Calculated properties

niobium osmium arsenide (NbOsAs) (space group F-43m, No. 216) by DFT (r2SCAN) -> volume 17.9 A^3/atom
ScAgZnSn intermetallic (space group Pmmm, No. 47) by PET-OMat-S (machine-learned potential) (remark: without LO-TO splitting) -> ω_max(Γ) 229 cm-1
InGaPSb (space group Cc, No. 9) by DFT (LDA) -> enthalpy of mixing ΔH_mix from the I-42d end members In2PSb and Ga2PSb 6.915 meV/atom
BaAlGaPo4 (space group I222, No. 23) by DFT-PBEsol -> maximum zone-centre phonon frequency ω_max of the modelled cell 279.6 cm-1, enthalpy of mixing ΔH_mix from the I422 end members BaAl2Po4 and BaGa2Po4 1.573 meV/atom
niobium tungsten boride (Nb2WB6) (space group R-3m, No. 166) by PET-MAD-S 1.6 (machine-learned potential) -> elastic Debye temperature θD 664.9 K
tin(IV) bromide (SnBr4) (space group I-42m, No. 121) by DFT (LDA) -> calculated band gap Eg 2.51 eV
MgScRh intermetallic (space group I4mm, No. 107) by hybrid DFT (HSE06) -> B0 78 GPa
Li3Ru (space group P63/mmc), on the lattice of Mg3Ru by PBEsol+SOC -> net magnetic moment μ 0.28 μ_B/atom
MnPt5 (space group Cmmm), -2% biaxial strain in the (010) plane by DFT-PBEsol (remark: without LO-TO splitting) -> ω_max(Γ) 224 cm-1
MgH4O2Br2 (space group C2/m) by DFT (r2SCAN) -> mean distance between the bromine site and the 2 closest atoms 2.360 angstrom
calcium metaniobate (CaNb2O6) (space group C2/m, No. 12) by HSEsol (remark: without LO-TO splitting) -> ω_max(Γ) 894 cm-1 [lab value: CaNb2O6 (Pbcn): highest zone-centre phonon 904 cm⁻¹ (powder, FT-Raman at room temperature)]
GaAl3P2Bi2 (space group R3m, No. 160), biaxially strained by -0.75% in the (0001) plane by MACE-MPA-0 (machine-learned potential) -> volume 26.1 A^3/atom
Cd2Al intermetallic (space group Cmmm, No. 65) by PET-OMAD-S (machine-learned potential) (remark: without LO-TO splitting) -> ω_max(Γ) 184 cm-1
HfZrSi4C6 (space group Cm, No. 8) by hybrid DFT (HSE06) -> volume 12.0 A^3/atom
SrLaAuSTe2 (space group Cmcm, No. 63) by PET-OMAD-S+D3(BJ) (machine-learned potential) -> ΔHf -1.39 eV atom⁻¹
Cs2BaCa2Se4 (space group C2/m) by AM05 (remark: doubtful) -> directional harmonic mean hole mass ⟨1/mh*⟩⁻¹ 1.394 m0
copper mercury lead sulfide (Cu2HgPbS4) (space group I-42m, No. 121), biaxially strained by +2% in the (001) plane by DFT (r2SCAN) -> volume 22.4 A^3/atom
cesium silver magnesium telluride (CsAgMgTe2) (space group I-4m2, No. 119) by PET-OMat-S+D3(BJ) (machine-learned potential) -> minimum optical phonon frequency ω_min at the Γ point (imaginary modes negative) 44.52 cm-1
SnHfS2Se2 (space group C2, No. 5), lattice fixed to that of SnPtS2Se2 by DFT-PBEsol -> mean NN distance 2.499 angstrom, mean distance between the hafnium site and the 4 closest atoms 2.470 angstrom
Sr2Mg3O5 (space group Immm) by DFT (r2SCAN) -> ΔHf -2.81 eV atom⁻¹
WSTe (space group P-3m1), +1.6% biaxial strain in the (0001) plane by r²SCAN+D3(BJ) -> volume 22.0 A^3/atom
bcc sulfur hexafluoride, under 2 GPa pressure by r²SCAN+D3(BJ) (remark: without LO-TO splitting) -> ω_max(Γ) 880 cm-1
Li2TlAsBr6 (space group R-3, No. 148) by DFT (r2SCAN) -> volume 31.1 A^3/atom
strontium magnesium hafnium oxide (SrMg2Hf2O7) (space group I4/mmm, No. 139) by AK13 -> directional harmonic mean hole mass ⟨1/mh*⟩⁻¹ 1.901 m0